Néel temperature: calculated and measured

### K2NiF4-type K2CoF4
| source | value | notes |
|---|---|---|
| measured | 107 K | - |
| measured | 107.72 K | neutron scattering |
| r²SCAN+U fit to orders, Monte Carlo | 56 K | calculated |

### Sr2NiWO6 (I4/m)
| source | value | notes |
|---|---|---|
| measured | 54 K | bulk material |
| r²SCAN+U | 35 K | calculated |

### Ca2CuO2Cl2 (I4/mmm)
| source | value | notes |
|---|---|---|
| measured | 247 K | by neutron diffraction, on a single crystal |
| r²SCAN linear response, Monte Carlo | 237 K | calculated |
| r2SCAN | 235 K | calculated |

### LiNbO3-type FeScO3 (R3c)
| source | value | notes |
|---|---|---|
| measured | 545 K | - |
| r²SCAN linear response, Monte Carlo | 632 K | calculated |
| r2SCAN | 630 K | calculated |